Calculated properties

HSE06@PBE predicts that B<sub>2</sub>AsSb (space group P-4m2) has a calculated direct gap E<sub>g</sub>,dir of 1.449 eV.
PBEsol predicts that NiAs-type TiAs (space group P6<sub>3</sub>/mmc) has a ρ × λ parallel to the c axis of 8.989 10⁻¹⁶ Ω m².
HSE06 predicts that α-B (space group R-3m) has a calculated bandgap of 2.11 eV. In experiments on B (phase not stated), the band gap is 1.5 eV (0 K).
PBEsol predicts that LaVO<sub>4</sub> (space group I4<sub>1</sub>/amd) (in the LuVO<sub>4</sub> lattice) has a ⟨d<sub>NN</sub>⟩ of 1.770 Å and an average nearest-neighbor distance at the 8-coordinate La site of 2.342 Å.
PBE predicts that VNbCB (space group R3m) has a formation energy per atom of -0.49 eV/atom.
PBEsol predicts that CsCl-type CuSc has a density of 5.448 g/cm^3, a ⟨d<sub>NN</sub>⟩ of 2.780 Å, a lattice parameter a of 3.210 Å and an average nearest-neighbor distance at the 8-coordinate Sc site of 2.780 Å. Experiment gives CuSc (Pm-3m) a = 3.257 Å (experimental lattice constant quoted from earlier work).
PET-OMAD-S (machine-learned potential) gives Mg<sub>2</sub>SeS (space group P4/mmm) a polycrystalline shear modulus in the Voigt-Reuss-Hill approximation of 46.92 GPa, a modulus of elasticity (Hill average) of 114.8 GPa, a highest phonon frequency at q = 0 for the cell used in the calculation of 262.5 cm⁻¹, an E<sub>mix</sub> (ref. MgS and MgSe, both Fm-3m) of 21.34 meV/atom, a VRH Poisson's ratio of 0.223 and a polycrystalline longitudinal sound velocity of 6.116 km s⁻¹.
PBEsol gives rhombohedral GeTe (+2% (0001) biaxial strain) an electron effective mass of 0.13 m₀.
PBEsol predicts that wurtzite ZnS (space group P6<sub>3</sub>mc) (initially wurtzite) has an average volume per atom of 19.2 Å³/atom. In experiments on ZnS (P63mc), the volume is 19.81 Å³/atom (diffraction).
PBEsol gives TiCd (space group P4/nmm) an average volume per atom of 18.2 Å³/atom. As measured, it has a volume of 18.88 Å³/atom (diffraction).
r2SCAN predicts that CrB-type NiB (-2.4% (100) biaxial strain) has an average volume per atom of 7.7 Å³/atom. Experimentally, unstrained NiB (Cmcm) has a volume of 8.02 Å³/atom (diffraction).
r2SCAN predicts that Zr<sub>2</sub>CP (space group P-3m1) has a C<sub>13</sub> of 105.2 GPa, a C<sub>33</sub> of 304.6 GPa, a C<sub>44</sub> of 60.11 GPa, a Drude ħω_p (rms average over x, y and z) of 3.533 eV, an ab-plane unscreened plasma frequency of 3.618 eV and a c-axis unscreened plasma energy of 3.359 eV.